monoclinic TaMoSe4 (tantalum molybdenum selenide) [Cm]; r2SCAN+rVV10; lattice constant a 12.95 Å; lattice constant b 3.388 Å; lattice constant c 5.880 Å
A15 Ti3Ir [Pm-3n], Pd substituting for Ir, 1 in 8; DFT (PBE); lattice constant a 5.022 Å; mean distance from the doped site to its 12 nearest neighbours 2.837 Å; change in volume per atom 0.366 %
monoclinic tantalum pentoxide [C2/m], N(O) defect (site 1 of 3), 5% N doping; r2SCAN meta-GGA; lattice constant a 8.540 Å; lattice constant b 6.738 Å; lattice constant c 5.766 Å; mean distance from the doped site to its 2 nearest neighbours 1.993 Å; change in volume per atom 3.107 %
wurtzite magnesium oxide, In(Mg) defect, site fraction 1/18; DFT (PBEsol); lattice constant a 3.311 Å; lattice constant c 5.124 Å; mean distance from the doped site to its 4 nearest neighbours 2.139 Å; change in volume per atom 2.802 %
ScAl3O6 [R3]; r2SCAN meta-GGA; lattice constant a 4.914 Å; lattice constant c 13.22 Å
KY2CuS4 [Cmcm]; DFT (PBEsol); lattice constant a 3.901 Å; lattice constant b 13.32 Å; lattice constant c 13.51 Å; vs measured: a = 3.947, b = 13.345, c = 13.668 Å (153 K, X-ray diffraction, on the paper's own axes)
MgZnGe2O6 [R3], Ga substituting for Ge (site 2 of 2), 25% Ga; DFT (PBE); lattice constant a 5.047 Å; lattice constant c 14.00 Å; mean distance from the doped site to its 6 nearest neighbours 2.002 Å; change in volume per atom 0.750 %
TaMo3N4 [P-6m2], Bi substituting for Ta, 1 in 4; DFT (PBEsol); lattice constant a 2.883 Å; lattice constant c 11.46 Å; mean distance from the doped site to its 6 nearest neighbours 2.399 Å; change in volume per atom 2.742 %